{"formula": "ordered In0.5Ga0.5Se0.25Te0.75", "sg": "No. 42", "xc": "DFT (PBEsol)", "lattice constant a [Å]": 6.568, "lattice parameter b [Å]": 11.50, "lattice constant c [Å]": 11.63, "density ρ [g/cm³]": 6.283, "mean nearest-neighbor separation [Å]": 2.737}
{"formula": "LaY2Fe9", "sg": "No. 166", "xc": "DFT (PBEsol)", "lattice constant a [Å]": 5.032, "lattice constant c [Å]": 24.01, "density ρ [g/cm³]": 7.753, "mean nearest-neighbor separation [Å]": 2.560}
{"formula": "Cu2HgSiS4", "sg": "Pmn21", "xc": "r2SCAN meta-GGA", "lattice constant a [Å]": 7.613, "lattice parameter b [Å]": 6.448, "lattice constant c [Å]": 6.267, "density ρ [g/cm³]": 5.225, "mean nearest-neighbor separation [Å]": 2.232, "observed": "a = 7.592, b = 6.484, c = 6.269 Å (cell quoted from ICSD entry 627928, on the paper's own axes), density 5.218 g/cm³ (wurtz-stannite, 300 K, X-ray)"}
{"formula": "Mg4Nb2O9", "sg": "P63/m", "xc": "HSE06 hybrid DFT", "lattice constant a [Å]": 5.208, "lattice constant c [Å]": 14.08, "density ρ [g/cm³]": 4.290, "mean nearest-neighbor separation [Å]": 1.925}
{"formula": "MnFe4Co2Pd", "sg": "No. 139", "xc": "DFT (PBEsol)", "lattice constant a [Å]": 5.734, "lattice constant c [Å]": 5.727, "density ρ [g/cm³]": 8.865, "mean nearest-neighbor separation [Å]": 2.482}
{"formula": "TaNbW2", "sg": "Pmmm", "case": "+1.5% biaxial strain in the (001) plane", "xc": "r2SCAN meta-GGA", "lattice constant a [Å]": 3.277, "lattice parameter b [Å]": 4.617, "lattice constant c [Å]": 4.496, "density ρ [g/cm³]": 15.66, "mean nearest-neighbor separation [Å]": 2.782, "shortest W–X distance (X in the first shell) [Å]": 2.782}
{"formula": "Sc3Zr2N4", "sg": "R-3m", "xc": "r2SCAN meta-GGA", "lattice constant a [Å]": 3.219, "lattice constant c [Å]": 39.64, "density ρ [g/cm³]": 5.229, "mean nearest-neighbor separation [Å]": 2.243}
{"formula": "Ag3Al5", "sg": "No. 8", "case": "-1% (001) biaxial strain", "xc": "r2SCAN meta-GGA", "lattice constant a [Å]": 17.73, "lattice parameter b [Å]": 2.893, "lattice constant c [Å]": 5.069, "density ρ [g/cm³]": 5.885, "mean nearest-neighbor separation [Å]": 2.729, "shortest Ag–X distance (X in the first shell) [Å]": 2.711}